First-principles data

## Sm₃Lu₃MoTe₂ (space group P6̄2m)
the Hubbard-I limit (on PBEsol, with multiplets scaled to measurement) results
4f electron-addition energy relative to the Fermi level: 0.47 eV
valency of the lanthanide ion within Hubbard-I: 3

## Be7BP3 (space group I213)
r²SCAN results
calculated direct gap E_g^dir: 0.13 eV

## beta-PtO₂
HSE06+D3 results
V/N: 10 Å^3/atom

## NaSnP (space group P63mc)
r²SCAN results
calculated energy band gap: 0.9 eV
observed: band gap = 0.95 eV (powder, diffuse reflectance)

## Ta₃SI₄Br₃ (space group P3m1)
r²SCAN+D3 results
formation energy: -0.8 eV per atom

## IrSeI (space group P42/mmc)
rev-vdW-DF2 results
total magnetic moment per atom: 0.0 μB/atom

## Cs2SnI2Br4 (space group Imm2)
DD-r²SCANH with spin-orbit coupling results
calculated energy band gap: 2.2 eV
observed: Cs2SnI2Br4 (alloy, Fm-3m): band gap = 1.63 eV (film, from diffuse reflectance spectra)

## CuVO₂ (space group C2/c)
r²SCAN+U results
maximum on-site magnetic moment: 1.52 μB
magnetisation μ_0M: 0.00 T
min(E_non-FM) − E_FM: -27 meV per magnetic atom

## NaMn₂CrO₆ (space group P6₃/mcm)
r²SCAN+rVV10 results
rigidity modulus: 32 GPa
Young's modulus (Y): 83 GPa

## HgMoTe (space group P6₃/mmc)
r²SCAN+rVV10 results
D_calc: 8.82 g/cm3
energy relative to the most stable decomposition products: 48 meV atom⁻¹
cohesion energy: 3.20 eV per atom
density of states at the Fermi energy: 0.43 per eV per atom

## NiSbO4 (space group I41md)
r²SCAN+U results
D_calc: 6.37 g/cm3
energy relative to the most stable decomposition products: 65 meV atom⁻¹
density of states at the Fermi energy: 0.03 per eV per atom

## BiIrOS2 (space group Pnma)
r²SCAN+D4 results
V/N: 17 Å^3/atom